DFT results

ScMnGe [P-62m]
functional: HSE12s
volume: 18.6 Å³/atom

Zr2InN MAX phase, (11-20) in-plane biaxial strain of +1%
functional: DFT-PBEsol
volume: 17.3 Å³/atom

Pt2IBr3 [P1], (001) in-plane biaxial strain of -3%
functional: DFT-r2SCAN
volume: 29.8 Å³/atom

ScZnAlO4 [R3m]
functional: DFT-r2SCAN
volume: 10.8 Å³/atom

Ba3Sc2ZrO9 [P-3m1]
functional: DFT-r2SCAN
volume: 14.7 Å³/atom

CuCd2GaO4 [I-42m]
functional: DFT-PBEsol
volume: 13.7 Å³/atom

BaCaO2 [P63/mmc]
functional: N12
volume: 16.5 Å³/atom

NiAs-type TiSe
functional: rVV10
volume: 17.9 Å³/atom
observed: volume 17.06 Å³/atom (diffraction)

Pd2In3 [P-3m1], +2% uniaxial strain parallel to [11-20]
functional: DFT-r2SCAN
volume: 20.1 Å³/atom

ScAu4Zn3 [P4/mmm]
functional: N12
volume: 16.5 Å³/atom

ZnIn2GeO6 [P-3m1]
functional: MACE-MPA-0+D3(BJ) (machine-learned potential)
volume: 13.2 Å³/atom

SrCaN4 [C2], +2% uniaxial strain along [010]
functional: DFT-r2SCAN
volume: 14.1 Å³/atom

Sr2Pd3In [R-3m]
functional: HSEsol
volume: 21.3 Å³/atom

ZrCo2P2 [P-3m1]
functional: DFT-r2SCAN
volume: 13.9 Å³/atom

InGa3Te2Se2 [R3m], (0001) in-plane biaxial strain of +0.5%
functional: rVV10
volume: 29.9 Å³/atom

Ba5Ta4O15 [P-3m1], -0.8% uniaxial strain along [1-100]
functional: r2SCAN50
volume: 14.0 Å³/atom
observed: unstrained Ba5Ta4O15 (P-3m1): volume 14.29 Å³/atom (298 K, diffraction)

Li2MgSnSe3S [P1]
functional: DFT-PBEsol
volume: 24.5 Å³/atom

MgLa2Y [P4mm]
functional: DFT-HSE06
volume: 33.6 Å³/atom

MgPb3SnS5 [R3m], -1.2% uniaxial strain parallel to [0001]
functional: DFT-PBEsol
volume: 23.6 Å³/atom

VRu3 [P63/mmc]
functional: DFT-r2SCAN
volume: 13.4 Å³/atom

Co2Fe3 [C2/m]
functional: DFT-HSE06
volume: 11.9 Å³/atom

famatinite Cu3SbS4 [I-42m], +2% uniaxial strain parallel to [100]
functional: DFT-PBEsol
volume: 19.0 Å³/atom
observed: unstrained Cu3SbS4 (I-42m): volume 19.49 Å³/atom (diffraction)

Ga3AlSb3N [Pmm2]
functional: DFT-r2SCAN
volume: 23.0 Å³/atom

Cs2KAlCl6 [Fm-3m]
functional: rev-vdW-DF2
volume: 29.9 Å³/atom